[AM05] LaPdGa3 (I4mm): electronic density of states near the Fermi level (within about 0.2 eV) = 0.449 states/eV per atom
[PET-OMAD-S (machine-learned potential)] CsSrScI6 (P312) (remark: without LO-TO splitting): top zone-centre optical mode = 208 cm⁻¹
[HSE06 hybrid DFT] TeO2 (Fdd2): calculated E_gap = 4.45 eV [lab value: TeO2 (amorphous): optical gap 3.79 eV (UV optical absorption)]
[r2SCAN meta-GGA] ZnAl2S4 (P-42m): lowest zone-center optical phonon frequency (negative if imaginary) = 117.4 cm⁻¹
[HSE06 hybrid DFT] NbRu2Pt (P4/mmm), +3.38% shear strain between [100] and [001]: calculated E_gap = 0.00 eV
[r2SCAN meta-GGA] Al5P3As2 (R3m), -2.4% biaxial strain in the (0001) plane: strain energy = 15.42 meV/atom, mean in-plane stress σ_∥ (positive = tensile) = -4.948 GPa
[PBE0] MgZn3O4 (Cmmm), -0.8% uniaxial strain along [100]: calculated E_gap = 3.87 eV [lab value: Mg0.25Zn0.75O (alloy, wurtzite, P63mc): band gap 3.8 eV (film, 300 K, optical absorption)]
[r2SCAN+D3(BJ)] HfTi2S6 (P-31m): volume per atom = 20.2 A^3/atom
[r2SCAN meta-GGA] PbCd3Se2S2 (C2), +4.5% shear strain between [001] and [010]: lowest zone-center optical phonon frequency (negative if imaginary) = 35.76 cm⁻¹
[DFT (PBEsol)] WAl (P4/nmm): elastic stiffness coefficient c13 = 138.5 GPa, elastic stiffness coefficient c33 = 305.1 GPa, elastic stiffness coefficient c44 = 145.3 GPa, ν_VRH = 0.254, polycrystalline longitudinal sound velocity = 5.523 km s⁻¹, isotropic aggregate V_S = 3.172 km s⁻¹
[HSE06 hybrid DFT] Ag8Al (I4/mmm): electronic density of states near the Fermi level (within about 0.2 eV) = 0.236 states/eV per atom
[DFT-LDA] Sc2CF2 (R-3m) (remark: doubtful): reciprocal of the direction-averaged inverse hole effective mass = 1.061 m0
[vdW-DF2] MnC2N2SeS (Cm) (remark: not the ground state): net magnetic moment μ = 0.71 μB per atom
[GLLB-SC] PbGe2Si5 (I-42m): calculated minimum direct band gap = 0.602 eV
[DFT (PBEsol)] CdHg4Zn3Te8 (P3m1): Hill shear modulus = 15.87 GPa, aggregate Young's modulus Y (VRH) = 42.47 GPa, elastic stiffness coefficient c11 = 63.87 GPa, elastic stiffness coefficient c12 = 34.46 GPa, elastic stiffness coefficient c13 = 28.57 GPa, elastic stiffness coefficient c33 = 83.14 GPa
[DFT (PBEsol)] SrCuSeF (P4/nmm): volume per atom = 17.6 A^3/atom [lab value: volume 18.25 Å³/atom (diffraction)]